Simulation summary

PtVO4 [I41md] by Boltzmann equation in r2SCAN → off-diagonal fraction κ$_{OD}$/κ$_{L}$ at 300 K (BTE, r2SCAN) 1.95 %, mean relative spectral width of the phonon modes at 300 K from Boltzmann transport theory at the r²SCAN level 1.06 %
SmCrB$_{4}$ [Pbam] by Boltzmann equation in r2SCAN → off-diagonal fraction κ$_{OD}$/κ$_{L}$ at 300 K (BTE, r2SCAN) 0.79 %, mean relative spectral width of the phonon modes at 300 K from Boltzmann transport theory at the r²SCAN level 0.38 %
Al$_{4}$SiC$_{4}$ [Pnma] by Boltzmann equation in r2SCAN → off-diagonal fraction κ$_{OD}$/κ$_{L}$ at 300 K (BTE, r2SCAN) 4.20 %, κ$_{ph}$ anisotropy ratio (max/min, 300 K, r2SCAN-BTE) 1.26, lowest directional κ$_{L}$ at 300 K (r2SCAN, phonon BTE) 16.13 W m⁻¹ K⁻¹, mean relative spectral width of the phonon modes at 300 K from Boltzmann transport theory at the r²SCAN level 1.74 %, directionally averaged lattice thermal conductivity κ$_{L}$ at 300 K from the r2SCAN phonon BTE 18.27 W m⁻¹ K⁻¹, mean phonon thermal conductivity κ$_{ph}$ at 300 K and 20 nm grain size calculated with the r2SCAN functional 6.32 W m⁻¹ K⁻¹
anti-bixbyite zinc nitride by Boltzmann equation in r2SCAN → off-diagonal fraction κ$_{OD}$/κ$_{L}$ at 300 K (BTE, r2SCAN) 25.02 %, κ$_{ph}$ anisotropy ratio (max/min, 300 K, r2SCAN-BTE) 1.00, lowest directional κ$_{L}$ at 300 K (r2SCAN, phonon BTE) 2.90 W m⁻¹ K⁻¹, mean relative spectral width of the phonon modes at 300 K from Boltzmann transport theory at the r²SCAN level 4.31 %, directionally averaged lattice thermal conductivity κ$_{L}$ at 300 K from the r2SCAN phonon BTE 2.90 W m⁻¹ K⁻¹, mean phonon thermal conductivity κ$_{ph}$ at 300 K and 20 nm grain size calculated with the r2SCAN functional 1.6 W m⁻¹ K⁻¹
Ruddlesden–Popper Ba$_{3}$Sn$_{2}$O$_{7}$ by Boltzmann equation in r2SCAN → off-diagonal fraction κ$_{OD}$/κ$_{L}$ at 300 K (BTE, r2SCAN) 5.42 %, κ$_{ph}$ anisotropy ratio (max/min, 300 K, r2SCAN-BTE) 1.88, κ$_{lat}$ along the lowest-conductivity axis (T = 300 K, r²SCAN) 3.35 W m⁻¹ K⁻¹, mean relative spectral width of the phonon modes at 300 K from Boltzmann transport theory at the r²SCAN level 2.35 %, directionally averaged lattice thermal conductivity κ$_{L}$ at 300 K from the r2SCAN phonon BTE 5.32 W m⁻¹ K⁻¹
Yb$_{2}$ZnSe$_{4}$ [Fd$\bar{3}$m] by Boltzmann equation in r2SCAN → off-diagonal fraction κ$_{OD}$/κ$_{L}$ at 300 K (BTE, r2SCAN) 2.79 %, mean relative spectral width of the phonon modes at 300 K from Boltzmann transport theory at the r²SCAN level 1.44 %
CaZn$_{2}$O$_{3}$ [Cmc2$_{1}$] by Boltzmann equation in r2SCAN → off-diagonal fraction κ$_{OD}$/κ$_{L}$ at 300 K (BTE, r2SCAN) 4.11 %, κ$_{ph}$ anisotropy ratio (max/min, 300 K, r2SCAN-BTE) 1.48, lowest directional κ$_{L}$ at 300 K (r2SCAN, phonon BTE) 7.25 W m⁻¹ K⁻¹, mean relative spectral width of the phonon modes at 300 K from Boltzmann transport theory at the r²SCAN level 2.09 %, directionally averaged lattice thermal conductivity κ$_{L}$ at 300 K from the r2SCAN phonon BTE 8.86 W m⁻¹ K⁻¹
half-Heusler TaFeSb by Boltzmann equation in r2SCAN → off-diagonal fraction κ$_{OD}$/κ$_{L}$ at 300 K (BTE, r2SCAN) 0.25 %, κ$_{ph}$ anisotropy ratio (max/min, 300 K, r2SCAN-BTE) 1.00, lowest directional κ$_{L}$ at 300 K (r2SCAN, phonon BTE) 31.01 W m⁻¹ K⁻¹, mean relative spectral width of the phonon modes at 300 K from Boltzmann transport theory at the r²SCAN level 0.40 %, directionally averaged lattice thermal conductivity κ$_{L}$ at 300 K from the r2SCAN phonon BTE 31.01 W m⁻¹ K⁻¹ [experimental value: thermal conductivity 8.8 W/(m K) (polycrystal, 295 K, laser flash)]